| Compound | Space group | System | Method | Remark | Result | observed |
|---|---|---|---|---|---|---|
| CoRh | Fd-3m | - | DFT-PBEsol | - | magnetic moment per atom 1.07 μ_B/atom | - |
| wurtzite ZnO | P6<sub>3</sub>mc | +0.5% uniaxial strain along [0001] | HSE06@PBE | - | calculated minimum vertical band gap 2.435 eV | unstrained ZnO (P63mc): band gap = 3.4 eV (0 K) |
| AlNbO4 | P-4m2 | - | GW (G₀W₀@PBE) | - | calculated band gap 3.38 eV | - |
| R8 Si | R-3 | -1% uniaxial strain along [0001] | Stillinger-Weber (force field) | - | volume per atom 18.0 A^3/atom | unstrained Si (Fd-3m): volume = 20.02 Å³/atom (diffraction) |
| Sc<sub>3</sub>InO<sub>6</sub> | R3 | - | DFT-PBE | - | calculated minimum vertical band gap 3.829 eV | - |
| Bi<sub>2</sub>S<sub>3</sub> | Pnma | +2% uniaxial strain along [010] | PBE+D3(BJ) | - | first-shell Bi bond distance (max.) 3.267 Å; average strain perpendicular to the loading direction -0.601 % | - |
| AlMgLuC<sub>2</sub> | P-4m2 | - | DFT-PBE | - | volume per atom 15.1 A^3/atom | - |
| TaAsO | P2<sub>1</sub>/c | - | MACE-MPA-0 (machine-learned potential) | - | ΔH<sub>f</sub> -1.35 eV/atom | - |
| PtVGeSi | Pm | -1.5% biaxial strain in the (001) plane | PET-OMat-S (machine-learned potential) | - | volume per atom 15.1 A^3/atom | - |
| TaV2MoS6 | R3 | - | DFT (LDA) | doubtful | ΔH<sub>f</sub> -1.10 eV/atom | - |
| zinc-blende ZnSe | F-43m | on the lattice of MnSe | RPBE | - | calculated minimum vertical band gap 1.155 eV | unstrained ZnSe (F-43m): band gap = 2.67 eV (300 K, direct) |
| VLi<sub>4</sub>Na<sub>3</sub>O<sub>6</sub> | R3 | - | DFT (r2SCAN) | - | magnetic moment per atom 0.00 μ_B/atom | - |
| ordered CdS<sub>0.125</sub>Se<sub>0.5</sub>Te<sub>0.375</sub> | P3m1 | +0.5% biaxial strain in the (0001) plane | Stillinger-Weber (force field) | - | volume per atom 29.7 A^3/atom | - |
| RuNiAl2 | P4/mmm | +1.6% biaxial strain in the (001) plane | DFT-PBE | - | min. optical phonon freq. at Γ (imag. as negative) 149.4 cm-1 | - |
| Fe<sub>3</sub>TiO<sub>6</sub> | R3 | -1% biaxial strain in the (0001) plane | DFT-PBE | - | magnetic moment per atom 0.40 μ_B/atom | - |
| HgCd<sub>2</sub>Te<sub>3</sub> | I-4m2 | -0.8% biaxial strain in the (001) plane | DFT-PBEsol | - | E<sub>strain</sub> 0.624 meV atom⁻¹; direction-averaged in-plane stress σ<sub>ip</sub> (positive for tension) -0.327 GPa | - |
| Cd<sub>5</sub>MgTe<sub>6</sub> | P3m1 | - | HSE06@PBE | - | calculated band gap 1.69 eV | - |
| ordered In<sub>0.5</sub>Ga<sub>0.25</sub>Al<sub>0.25</sub>As | Fmm2 | - | DFT-PBE | - | volume per atom 26.4 A^3/atom | - |
| ordered W<sub>0.5</sub>Mo<sub>0.5</sub>S<sub>2</sub> | - | ultrathin sheet | DFT-PBE | - | ΔH<sub>f</sub> -0.86 eV/atom | - |
| Ru<sub>3</sub>NbO<sub>8</sub> | Cmmm | at 6 GPa | GFN1-xTB (tight binding) | - | volume per atom 10.3 A^3/atom | - |
| ZrSiC<sub>2</sub> | P6<sub>3</sub>mc | - | DFT-PBE | - | min. optical phonon freq. at Γ (imag. as negative) 15.08 cm-1 | - |
| LaAlO3 | P3m1 | on the lattice of LaScO3 | PBEsol0 | - | calculated minimum vertical band gap 4.035 eV | unstrained LaAlO3 (perovskite, R-3c): band gap = 5.6 eV |
| HfWMo2N4 | P3m1 | - | MS2 | - | calculated band gap 0.00 eV | - |
| VNbO<sub>5</sub> | Cm | -3.6% biaxial strain in the (001) plane, other dimensions held | DFT-PBEsol | - | E<sub>strain</sub> 46.35 meV atom⁻¹; direction-averaged in-plane stress σ<sub>ip</sub> (positive for tension) -16.19 GPa | - |